First-principles data

1. CaGeN (space group P4/nmm), +2% uniaxial strain along [001]: MACE-MPA-0 (machine-learned potential) lowest optical phonon at the zone centre (negative if imaginary) 110.3 cm⁻¹
2. InAuSc₂ (space group P4/mmm): DFT-PBEsol density of states within about 0.2 eV of the Fermi level 0.803 states/eV per atom, shear modulus (Hill average) 38.53 GPa, Young's modulus (Hill average) 101.4 GPa, elastic constant C11 136.9 GPa, elastic constant C12 60.55 GPa, elastic constant C13 81.65 GPa
3. Ca2FeO3 (space group Immm): DFT-r2SCAN (remark: doubtful) volume 12.8 Å³/atom
4. CsCaAt3 (space group P63/mmc): PET-MAD-S 1.6 (machine-learned potential) (remark: without LO-TO splitting) top optical phonon 221 cm-1
5. Cs₂SiP₂ (space group Ibam): DFT-r2SCAN energy of formation -0.63 eV/atom
6. kotulskite (PdTe) (space group P63/mmc), -0.5% biaxial strain in the (0001) plane: TPSS calculated band gap 0.00 eV; vs measured: unstrained PdTe (NiAs type, P63/mmc): band gap 0 eV (a metal, no gap)
7. ordered Cd₀.₅Hg₀.₂₅Zn₀.₂₅S (space group Pmm2): DFT-r2SCAN mean electron mass 0.13 m_e
8. rock-salt GaP (space group Fm-3m): DFT-HSE06 volume 16.7 Å³/atom; vs measured: GaP (F-43m): volume 20.24 Å³/atom (diffraction)
9. Cd2OS (space group P3m1), at 1 GPa: DFT (LDA) lowest optical phonon at the zone centre (negative if imaginary) 35.94 cm⁻¹
10. ordered BaS₀.₂₅Se₀.₇₅ (space group Pmmm): TASK hole mass (harmonic mean over directions) 0.626 m_e
11. TaRu3Si2 (space group P4/mmm): PET-MAD-S 1.6 (machine-learned potential) volume 13.4 Å³/atom
12. CoRhFeSi (space group F4̄3m): DFT-r2SCAN energy of formation -0.44 eV/atom